K3NaSe2 in No. 115
functional: GGA-PBE
static relative permittivity: 10

Pt2GeSi in P21/m
functional: PET-OMAD-S (machine-learned potential)
bulk elastic modulus: 171 GPa

PdCoO2 delafossite, (11-20)-oriented surface, 5.6 Å thin film
functional: GGA-PBEsol
vacuum work function: 4.8 eV
experiment: PdCoO2 (R-3m): work function = 7.8 eV (single crystal, (0001) face, scanning tunnelling microscopy)

Hf3Si2 in No. 127
functional: LDA
remark: doubtful: it includes the strain energy of another functional's geometry
heat of formation: -0.9 eV atom⁻¹